At the PBE level, elemental iron in I4/mmm, No. 139 (biaxially strained by -3% in the (100) plane, cell otherwise fixed) shows a magnetic moment of 0.00 μ_B/atom. Measurements on Fe (bct, I4/mmm) find a saturation moment per atom of 2.2 μB (40 K, 0.8 nm film on MgO(001), Au capped, polarised neutron reflection).

At the PBE level, NbO4Ti in I-4m2, No. 119 (+2.4% (001) biaxial strain) shows a magnetic moment of 0.10 μ_B/atom.

At the revPBE level, L12 Ni3Fe in Pm-3m shows a magnetic moment of 1.19 μ_B/atom. As measured, it has a saturation moment per atom of 1.183 μB (magnetic induction).

According to RPBE+D3, CeZn5 in P6/mmm (+2.4% biaxial strain in the (11-20) plane) has a magnetic moment of 0.14 μ_B/atom.

According to PBE+D3(BJ), BrClV in Cm, No. 8 (-1% [100] uniaxial strain) has a magnetic moment of 0.00 μ_B/atom.

At the PBEsol level, B2MnMo in I-4m2, No. 119 (same cell size and shape as WMoB2) shows a magnetic moment of 0.46 μ_B/atom.

According to HSE06, Cd3MnTe4 in Pmm2, No. 25 has a magnetic moment of 0.00 μ_B/atom.

At the PBE level, chromium(III) tantalate in I41md, No. 109 shows a magnetic moment of 0.50 μ_B/atom.